ordered Ga1.5Al0.5O3 in Pna2_1
functional: r²SCAN+rVV10
elastic shear modulus: 88 GPa
Young's modulus: 232 GPa

Na3Au in Cmcm
functional: r²SCAN+rVV10
ΔH_f: -0.15 eV atom⁻¹

Na2Ca2Th3N6 in R-3m
functional: r²SCAN+rVV10
ΔH_f: -1.38 eV atom⁻¹

Sc2TeSe2(011) surface in Immm
functional: r²SCAN
surface energy: 0.32 J m-2

Hf4AsN4Te in P2/c
functional: r²SCAN
theoretical density: 10.26 g/cm³
cohesive energy: 6.56 eV atom⁻¹
electronic density of states at the Fermi level N(E_F): 0.12 per eV per atom

Sr3Al2N4 in Pnna
functional: an estimate of Ce³⁺'s light (PBEsol ΔSCF and a learned potential's force constants)
Ce(III) luminescence Stokes shift (est.): 0.20 eV
predicted full width at half maximum of each of the two Ce³⁺ emission sub-bands at 300 K: 183 meV

hexagonal Mg2Ni
functional: r²SCAN
theoretical density: 3.55 g/cm³
cohesive energy: 2.81 eV atom⁻¹
electronic density of states at the Fermi level N(E_F): 0.467 per eV per atom
experimental value: density 3.46 g/cm³ (Mg2Ni type)

Sr11Ta3O18 in C2/c
functional: r²SCANh
magnetization M: 0.00 μB/atom

B-Nb2O5 in C2/c
functional: r²SCAN
volume: 12.1 Å³ per atom
experimental value: volume 11.91 Å³/atom (diffraction)

Rb4NaIn2TaSe8 in P42/nmc
functional: r²SCAN+rVV10
volume: 30.2 Å³ per atom

Ba4BeO5 in P2_1
functional: r²SCAN
elastic shear modulus: 15 GPa
Young's modulus: 40 GPa

Li3Mn2TaO6 in Fddd
functional: r²SCAN+U
bulk modulus: 115 GPa

ScHfCuAl3 in R3m
functional: r²SCAN
remark: the magnetic order is undecided
largest local moment: 0.29 μB
volume magnetization μ_0M: 0.11 T
modulus of the electron spin polarization P(E_F): 17 %
min(E_non-FM) − E_FM: 2 meV per magnetic atom

Co3NiSi4(101) surface in P1, nonmagnetic calculation
functional: r²SCAN
surface energy: 1.58 J m-2

Y2MgB4O10 in P2_1/c
functional: r²SCAN
theoretical density: 4.38 g/cm³
energy relative to the most stable decomposition products: 3 meV atom⁻¹
cohesive energy: 6.84 eV atom⁻¹

HfCuSi in Pnma, (101) surface
functional: r²SCAN
surface energy: 2.10 J m-2

Er6MnAl5O18 in P2_1
functional: r²SCAN0
remark: 4f moments left out; the magnetic order is undecided
largest local moment: 3.32 μB
volume magnetization μ_0M: 0.16 T
min(E_non-FM) − E_FM: 0.0 meV per magnetic atom

α-lead orthovanadate
functional: HSE06
calculated energy gap: 4.08 eV

CoOs3Si6 in P-4c2
functional: r²SCAN
elastic shear modulus: 104 GPa
Young's modulus: 270 GPa

AcNb3O9 in P212121
functional: r²SCAN
volume: 12.5 Å³ per atom

sodium cuprate(III) (NaCuO2) in Cmcm
functional: r²SCAN+U+rVV10
theoretical density: 3.92 g/cm³
energy relative to the most stable decomposition products: 24 meV atom⁻¹

MgBeTe2 in I-42d
functional: HSE06+D3
calculated E_g (direct): 2.69 eV
calculated fundamental gap including spin–orbit effects: 2.41 eV
theoretical density: 4.59 g/cm³
energy relative to the most stable decomposition products: 70 meV atom⁻¹

Y4Ta3C7 in R-3m, O in dilute solid solution
functional: r²SCAN
enthalpy of solution of O substituting for C: -8.23 eV
E_sol(O_C) at the solubility limit: -1.66 eV
volume change per O atom substituting for C: -4.9 Å3

MnSnSi2O6 in C2/c, (110) surface
functional: r²SCAN+U
surface energy: 0.53 J m-2

AcSe in Fm-3m
functional: r²SCAN+rVV10
magnetization M: 0.00 μB/atom

Mg3Ni2 in P4/mbm
functional: r²SCAN
ΔH_f: -0.04 eV atom⁻¹

Y5Ag2Sb in I4/mcm, neutral Sb vacancy, in the antimony-rich limit
functional: r²SCAN+rVV10
ΔE_f: 4.46 eV

NbPt7B in P4/mcc
functional: r²SCAN+rVV10
bulk modulus: 249 GPa

magnesium hafnate (MgHfO3) in R-3
functional: HSE06+D3
volume: 11.2 Å³ per atom

Lu3Cu3AlSi2 in Cmc21
functional: r²SCAN
magnetization M: 0.00 μB/atom

Sr4HfIr2TaO12(-112) surface in P-1
functional: r²SCAN
surface energy: 1.52 J m-2

Ba2Sr2Ca2H7Cl4F(131) surface in Pccm
functional: r²SCAN
surface energy: 0.40 J m-2